Computed values

With PBE, we obtain for hcp Pt in P63/mmc a density of states within about 0.2 eV of the Fermi level of 1.937 states/eV per atom, a mean Fermi velocity of 3.644 10⁵ m/s and an energy relative to the fcc structure of 54.55 meV/atom.
With MACE-MPA-0 (machine-learned potential), we obtain for TaBiAs2O10 in Pm a lowest optical phonon at the zone centre (negative if imaginary) of -101.1 cm⁻¹.
Calculations on hexagonal Au$_5$Sr in P6/mmm, #191 with PBEsol yield a density of 14.36 g/cm³ and a lattice constant a of 5.585 Å. In experiments on it, a = 5.627, c = 4.616 Å (diffraction).
Calculations on SnSSe in Cm (+1% uniaxial strain along [010]) with HSE06@PBE yield a calculated band gap of 1.3 eV. Experiment gives SnSSe (alloy, P-3m1) a band gap of 1.59 eV (nanostructure, diffuse reflectance).
With r2SCAN, we obtain for luzonite Ga3AlAs4 in P-43m (at 4 GPa) a lattice constant a of 5.579 Å, a density of 5.125 g/cm³, a mean distance to the nearest neighbour of 2.415 Å, a shortest distance from Ga to its first shell of neighbours of 2.416 Å, a longest distance from Ga to its first shell of neighbours of 2.416 Å and a change in volume of -4.759 %.
With PBE, we obtain for HfTiS4 in I-4m2 (+1.5% biaxial strain in the (100) plane) an energy relative to the unstrained cell of 3.125 meV/atom and a mean in-plane stress, positive in tension of 1.413 GPa.
With LDA, we obtain for Si2CO2 in I-4m2 a calculated band gap of 2.6 eV.
Calculations on tetragonal Al$_2$O$_6$PbZr in P4/mmm, #123 with PBEsol (remark: doubtful) yield a hole mass (harmonic mean over directions) of 0.456 m_e.